InB4N2As3 [R3m, no. 160] by SevenNet-0 (machine-learned potential) -> lowest optical phonon at the zone centre (negative if imaginary) -83.47 cm⁻¹
Sc3S4 [I4/mmm], -0.8% biaxial strain in the (100) plane by r2SCAN -> lattice constant c 10.18 Å, density 3.212 g/cm³, mean distance to the nearest neighbour 2.547 Å, shortest distance from S to its first shell of neighbours 2.542 Å, longest distance from S to its first shell of neighbours 2.598 Å, strain normal to the (100) plane 0.234 %
Ni5Al2 [R-3m] by EAM (force field) -> lowest optical phonon at the zone centre (negative if imaginary) 114.2 cm⁻¹
La4NiPt3Si4 [C2, no. 5], at 0.5 GPa by r2SCAN (remark: without LO-TO splitting) -> top optical phonon 328 cm⁻¹
Y2AlInO6 [Cm, no. 8], -1% biaxial strain in the (100) plane by r2SCAN+rVV10 -> energy relative to the unstrained cell 2.290 meV/atom, mean in-plane stress, positive in tension -2.921 GPa
PtTe2 [P-3m1], +1% uniaxial strain along [11-20], other dimensions held by HSE12+SOC -> computed band gap 0.00 eV [experimental value: PtTe2 (layered 1T, P-3m1): band gap = 0.5 eV (monolayer, scanning tunneling spectroscopy)]
Rb2NaCaF6 [Fm-3m], at 6 GPa by r2SCAN+D3(BJ) -> volume 15.2 Å³ per atom
BeZn3S4 [I-42m, no. 121] by SG4 -> elastic Debye temperature 403.8 K
Rh4NiPtAl6 [I4/mmm] by TPSS -> computed band gap 0.00 eV
PbCd3S2Te2 [P3m1] by TASK -> mean electron mass 0.33 electron masses
Ga4In2PSb5 [P3m1, no. 156], -1.2% biaxial strain in the (11-20) plane by PBEsol (remark: without LO-TO splitting) -> top optical phonon 339 cm⁻¹
CsGaPH [P3m1, no. 156] by rMS-RPBEl -> hole mass (harmonic mean over directions) 0.695 m_e
AgCu2AsTe4 [I-42m, no. 121] by LDA (remark: doubtful: it includes the strain energy of another functional's geometry) -> energy of formation 0.04 eV per atom
PtCoO2 [R-3m, no. 166] by PBEsol -> volume 10.1 Å³ per atom
IrCu2Al [F-43m, no. 216] by HSE06 -> volume 12.9 Å³ per atom
NbIr [P4/mmm], -1.5% uniaxial strain along [100] by OFR2 -> density of states within about 0.2 eV of the Fermi level 0.816 states/eV per atom, mean Fermi velocity 6.230 10⁵ m/s, energy relative to the unstrained cell 4.582 meV/atom, uniaxial stress, positive in tension -5.914 GPa